Computed values

LDA+SOC gives Sc₂Zr₂CoNiZn₂ (space group I4mm, tetragonal) a density of states within about 0.4 eV of the Fermi level of 0.844 states/eV per atom.
r2SCAN gives Mn₂CoGa (space group F4̄3m, cubic) (+2.4% biaxial strain in the (001) plane) a net moment of 2.00 μB per atom. As measured, unstrained Mn2CoGa (F-43m) has a saturation moment per atom of 0.525 μB (5 K, magnetometry).
LDA predicts that chalcopyrite CdGeAs₂ has a lowest optical phonon at the zone centre (negative if imaginary) of 44.33 cm⁻¹.
HSE06 predicts that SrHgSn (space group P6₃mc, hexagonal) (+1% uniaxial strain along [0001]) has a volume of 29.3 Å³ per atom.
PBEsol predicts that BaSe3 (space group Aea2) has a mean electron mass of 0.45 electron masses.
rMS-RPBEl gives PdNiGe (space group P4/nmm, tetragonal) (+1% uniaxial strain along [001]) a volume of 13.4 Å³ per atom.
PBEsol predicts that Cs3NaAu4 (space group Pm-3m) has an elastic constant C44 of 1.60 GPa, a Poisson's ratio (Hill average) of 0.330, a longitudinal speed of sound in a polycrystal of 1.680 km/s, a transverse speed of sound in a polycrystal of 0.845 km/s and an elastic Debye temperature of 81.70 K.
LDA gives CaTl₂O₂ (space group R3̄m, rhombohedral) a volume of 17.8 Å³ per atom.
MS-PBEl gives Ca₈SnGeP₂ (space group I4/mmm, tetragonal) (at 2 GPa) a theoretical band gap of 0.00 eV.
PET-OMAD-S (machine-learned potential) predicts that AgTl₃As₂Se₂ (space group P4̄m2, tetragonal) has a lowest optical phonon at the zone centre (negative if imaginary) of 26.79 cm⁻¹, a mean lattice thermal conductivity at 300 K of 3.446 W/(m K), a lattice thermal conductivity across the c axis at 300 K of 3.895 W/(m K), a lattice thermal conductivity along the c axis at 300 K of 2.547 W/(m K) and a mean lattice thermal conductivity at 300 K with a single isotope of each element of 3.459 W/(m K).
HISS predicts that Mg5In (space group R32) has a theoretical band gap of 0.00 eV.
SCAN predicts that Hf3NbC4 (space group P4/mmm) (on the lattice of Hf3ZrC4) has a density of states within about 0.2 eV of the Fermi level of 0.209 states/eV per atom.
r2SCAN+rVV10 gives Sc₂CrN₃ (space group I4/mmm, tetragonal) (remark: not the ground state) a density of states within about 0.2 eV of the Fermi level of 0.064 states/eV per atom, a spin polarisation near the Fermi level of 73.50 % and a largest spin moment on one atom of 2.813 μB.
r2SCAN gives AuCuAl₂Te₄ (space group I4̄2m, tetragonal) (remark: without LO-TO splitting) a top optical phonon of 336 cm⁻¹.
LDA predicts that Li₂SnPbSe₃ (space group Cm, monoclinic) has a volume of 22.8 Å³ per atom.
PET-MAD-S 1.6 (machine-learned potential) gives YGaF₆ (space group Fm3̄m, cubic) a bulk modulus of 94 GPa.
PET-OMAD-S (machine-learned potential) predicts that NaAuI₂ (space group P6₃/mmc, hexagonal) has an elastic constant C11 of 6.37 GPa, an elastic constant C12 of 6.22 GPa, an elastic constant C13 of 11.06 GPa, an elastic constant C33 of 41.43 GPa and an elastic constant C44 of -0.08 GPa.
r2SCAN gives WC-type NbN (+4.5% shear strain between [11-20] and [1-100]) a density of states within about 0.2 eV of the Fermi level of 0.077 states/eV per atom, a resistivity times mean free path, ρλ (mean over directions) of 82.67 10⁻¹⁶ Ω m², an energy relative to the unstrained cell of 13.48 meV/atom and a shear stress of 9.015 GPa.
PET-OMat-S (machine-learned potential) gives Hg₂Be₃S₅ (space group R3m, rhombohedral) a volume of 18.8 Å³ per atom.
PBEsol predicts that YNiO₃ (space group R3̄c, rhombohedral) (on the lattice of LaNiO3) has a mean distance to the nearest neighbour of 2.011 Å and a mean distance from the Y site to its 9 nearest neighbours of 2.548 Å.
GW (G0W0 from r2SCAN) predicts that LaScGe₂O₇ (space group C2, monoclinic) has a theoretical band gap of 6.34 eV.
PBEsol gives AlBN₂ (space group Pmn2₁, orthorhombic) (+2% biaxial strain in the (100) plane) an energy relative to the unstrained cell of 12.32 meV/atom and a mean in-plane stress, positive in tension of 12.17 GPa.
r2SCAN gives AgIn₂ (space group P4/mmm, tetragonal) (remark: doubtful) a mean Fermi velocity of 11.48 10⁵ m/s.
PBEsol predicts that Hf₂PdNi₃Al₂ (space group P4̄m2, tetragonal) has a bulk modulus of 173 GPa.
PBEsol gives In₃B₂NP₄ (space group R3m, rhombohedral) an energy of formation of 0.13 eV per atom.
HSE06 predicts that La₂InGe (space group P4/mmm, tetragonal) has a bulk modulus of 57 GPa.
HSE06 predicts that Pt₄Si (space group I4/m, tetragonal) has a volume of 15.1 Å³ per atom.
BEEF-vdW predicts that KHS (space group P2₁/m, monoclinic) has a lowest optical phonon at the zone centre (negative if imaginary) of 58.65 cm⁻¹.
v2-sregTM gives Y₂Ni₂Te (space group P6̄m2, hexagonal) a density of states within about 0.2 eV of the Fermi level of 1.172 states/eV per atom.
r2SCAN gives Cu₂ZnSiS₄ (space group Pc, monoclinic) (-1.5% biaxial strain in the (001) plane) a lattice constant a of 6.020 Å, a lattice constant b of 6.273 Å, a lattice constant c of 9.591 Å, a density of 4.106 g/cm³, a mean distance to the nearest neighbour of 2.190 Å and a shortest distance from Si to its first shell of neighbours of 2.134 Å. As measured, Cu2ZnSiS4 (Pc) has a = 6.134 Å (synchrotron powder X-ray diffraction, on the paper's own axes). As measured, unstrained Cu2ZnSiS4 (orthorhombic wurtz-stannite, Pmn21) has a density of 3.97 g/cm³ (calculated from X-ray cell).
PBEsol gives RbScSnBr6 (space group P312) a mean electronic relative permittivity of 3.728 and a long-wavelength refractive index (mean over directions) of 1.931.
optB88-vdW predicts that BaRa₂PbF₈ (space group P4/mmm, tetragonal) (remark: doubtful: it includes the strain energy of another functional's geometry) has an energy of mixing from BaRa3F8 and BaPb3F8 in the Pm-3m structure of 10.30 meV/atom.